Crystal	Symmetry	System	Method	Remark	Result	experiment
chalcopyrite MgSiAs2	-	2 GPa	HSE06	-	calculated smallest valence-to-conduction band gap at the same k-point 1.722 eV	MgSiAs2 (I-42d) at ambient pressure: band gap = 1.83 eV
Hf2Pt2AlSb	I-42d	-	PET-OMAD-S (machine-learned potential)	-	second-order elastic constant C44 74.84 GPa; Hill-averaged Poisson ratio 0.298; longitudinal sound speed in the polycrystalline material 4.378 km s⁻¹; transverse sound velocity vt of the polycrystalline aggregate 2.349 km s⁻¹; θD^el 287.0 K	-
Sc3Co6ZnIn2	C2/m	-	PBEsol	-	E_form -0.21 eV/atom	-
Ga4NP2As	Amm2	-	PET-OMAD-S (machine-learned potential)	-	E_form -0.25 eV/atom	-
LiYPtSi	F-43m	-	MACE-MPA-0 (machine-learned potential)	-	longitudinal sound speed in the polycrystalline material 4.498 km s⁻¹; transverse sound velocity vt of the polycrystalline aggregate 2.077 km s⁻¹; θD^el 271.7 K	-
Zr3Pb	P6_3/mmc	-	PET-OMAD-S (machine-learned potential)	-	volume per atom 22.1 Å^3/atom	-
Ta2N	P63/mmc	on the lattice of Mo2N	r²SCAN	-	mean distance to the closest neighbouring atom 2.154 Å; average distance from the Ta site to its 3 nearest neighbors 2.154 Å	-
Ag2WS4	I-42m	-	r2SCAN+rVV10	-	E_form -0.41 eV/atom	-
GaB2P2Sb	P3m1	-	r²SCAN	-	a-axis length 3.600 Å; lattice parameter c 8.909 Å; mass density 4.569 g/cm3; mean distance to the closest neighbouring atom 2.121 Å	-
LaRhP	I4_1md	uniaxially strained by -0.8% along [110]	r²SCAN	-	a-axis length 4.133 Å; lattice parameter c 14.40 Å; mass density 7.366 g/cm3; mean distance to the closest neighbouring atom 2.634 Å; d_min(P–first shell) 2.389 Å; maximum first-shell P–neighbour separation r_max 2.402 Å	unstrained LaRhP (I41md): a = 4.185 Å
ordered Sr0.5Ca0.5SO4	P-3m1	-	PBEsol	doubtful	directionally averaged hole effective mass (harmonic mean) 2.696 m₀	-
corundum-type In2O3	-	-1.5% isotropic strain within the (11-20) plane	HSE06	-	calculated bandgap energy 2.81 eV	unstrained In2O3 (corundum type, R-3c): band gap = 3.0 eV (approximate)